Calculated properties

orthorhombic NiPdCoFe in Pmmm
functional: PET-OMat-S (machine-learned potential)
remark: without LO-TO splitting
top zone-centre optical mode: 255 cm⁻¹

α-caesium chloride in Pm-3m
functional: DFT (PBEsol)
mean clamped-ion dielectric constant: 2.984
polarization-averaged long-wavelength refractive index: 1.727
Δn (ne − no): 0.000
experimental value: electronic permittivity = 2.62 (square of refractive index), refractive index = 1.62 (cubic, single crystal, at 2000 nm, 298 K)

PbFCl-type zirconium oxide sulfide
functional: GW (G0W0@PBE)
calculated lowest direct bandgap: 1.699 eV

8H-SiC in P63mc
functional: HSE06 hybrid DFT
calculated lowest direct bandgap: 3.865 eV
experimental value: SiC (3C, F-43m): smallest direct gap = 6.0 eV (298 K)

In6Se5S, 2D sheet
functional: DFT (PBEsol)
remark: doubtful
EA: 4.41 eV

D022 tantalum trialuminide in I4/mmm, +2% uniaxial strain along [001]
functional: vdW-DF-C09
mean atomic volume: 16.0 Å³/atom
experimental value: unstrained TaAl3 (I4/mmm): volume = 15.75 Å³/atom (293 K, diffraction)

L12 Au3Pt, -0.5% uniaxial strain along [111]
functional: RPBE
calculated band gap: 0.00 eV

4H-metallic silver in P6_3/mmc
functional: DFT (PBEsol)
cell parameter a: 2.872 Å
lattice parameter c: 9.335 Å
mass density: 10.75 g cm⁻³
mean nearest-neighbour distance: 2.863 Å
experimental value: a = 2.886, c = 10 Å (diffraction); Ag (phase not stated): density = 10.5 g/cm³ (293 K, cubic)

rhombohedral Cu3NaO2 in R-3m
functional: DFT (PBE)
lowest optical phonon frequency at Γ (imaginary shown as negative): 54.43 cm⁻¹

rhombohedral ZnSc2O4 in R3m
functional: DFT (PBEsol)
cell parameter a: 3.366 Å
lattice parameter c: 26.02 Å
mass density: 4.277 g cm⁻³
mean nearest-neighbour distance: 2.011 Å

monoclinic NbTaO5 in P2_1/m
functional: r2SCAN meta-GGA
cell parameter a: 3.918 Å
b: 3.832 Å
lattice parameter c: 12.99 Å
mass density: 6.027 g cm⁻³
mean nearest-neighbour distance: 1.880 Å
conventional unit cell angle β: 90.07 deg

orthorhombic PbMg7Se6Te2 in Amm2, +2.4% uniaxial strain along [001]
functional: HSE06@PBE
calculated band gap: 2.37 eV